First-principles data

trigonal CsBiHgBr6 (P312) was studied in r2SCAN with spin–orbit coupling, where its r2SCAN gap with the coupling equals 2.73 eV.

Within r2SCAN with spin–orbit coupling, (NH4)2PO2NH2S (P-1) is found to have a r2SCAN gap with the coupling of 4.50 eV.

Within r2SCAN with spin–orbit coupling, orthorhombic K2PdTeSe (Imm2) is found to have a r2SCAN gap with the coupling of 0.79 eV.

C24H34N4O6 (P-1) was studied in r2SCAN with spin–orbit coupling, where its r2SCAN gap with the coupling equals 3.58 eV.

AuScAs2O7 (C2) was studied in r2SCAN with spin–orbit coupling, where its r2SCAN gap with the coupling equals 1.86 eV.

AgC2N3 (P3121) was studied in r2SCAN with spin–orbit coupling, where its r2SCAN gap with the coupling equals 3.47 eV.

BaCu2GeSe4 (I222) was studied in r2SCAN with spin–orbit coupling, where its r2SCAN gap with the coupling equals 0.30 eV. Measurements on BaCu2GeSe4 (P31) find a band gap of 1.91 eV (powder, optical).

tetragonal CsTlPbF4 (I4mm) was studied in r2SCAN with spin–orbit coupling, where its r2SCAN gap with the coupling equals 2.94 eV.

Within r2SCAN with spin–orbit coupling, monoclinic C13H10BrNO (P2_1) is found to have a r2SCAN gap with the coupling of 2.38 eV.

Within r2SCAN with spin–orbit coupling, trigonal CsPtAtO6 (P312) is found to have a r2SCAN gap with the coupling of 1.02 eV.

Within r2SCAN with spin–orbit coupling, baddeleyite-type lutetium oxyfluoride is found to have a r2SCAN gap with the coupling of 5.11 eV.

orthorhombic lutetium orthovanadate (Cmcm) was studied in r2SCAN with spin–orbit coupling, where its r2SCAN gap with the coupling equals 3.58 eV. As measured, LuVO4 (I41/amd) has a band gap of 3.87 eV (luminescence excitation spectra).

Within r2SCAN with spin–orbit coupling, monoclinic Bi2AlSe4Br (C2/m) is found to have a r2SCAN gap with the coupling of 1.31 eV.

rhombohedral Na2MgCdCl6 (R3) was studied in r2SCAN with spin–orbit coupling, where its r2SCAN gap with the coupling equals 4.45 eV.

monoclinic BaAgAsS3 (C2/m) was studied in r2SCAN with spin–orbit coupling, where its r2SCAN gap with the coupling equals 1.40 eV.

trigonal Nb3SI6Br (P3m1) was studied in r2SCAN with spin–orbit coupling, where its r2SCAN gap with the coupling equals 0.59 eV.

Within r2SCAN with spin–orbit coupling, triclinic C26H14Cl2N2O4 (P-1) is found to have a r2SCAN gap with the coupling of 1.06 eV.

2H-AuAlO2 was studied in r2SCAN with spin–orbit coupling, where its r2SCAN gap with the coupling equals 0.93 eV.

orthorhombic BaAg2S2 (Pnma) was studied in r2SCAN with spin–orbit coupling, where its r2SCAN gap with the coupling equals 0.85 eV.

Within r2SCAN with spin–orbit coupling, rhombohedral Rb6US6 (R-3) is found to have a r2SCAN gap with the coupling of 1.07 eV.

triclinic C20H12N2O8 (P-1) was studied in r2SCAN with spin–orbit coupling, where its r2SCAN gap with the coupling equals 1.03 eV.

Within r2SCAN with spin–orbit coupling, Li2ScAlS4 (Imma) is found to have a r2SCAN gap with the coupling of 2.14 eV.

MgBe2H6 (Ibam) was studied in r2SCAN with spin–orbit coupling, where its r2SCAN gap with the coupling equals 5.57 eV.

orthorhombic barium orthogermanate (Pnma) was studied in r2SCAN with spin–orbit coupling, where its r2SCAN gap with the coupling equals 3.50 eV.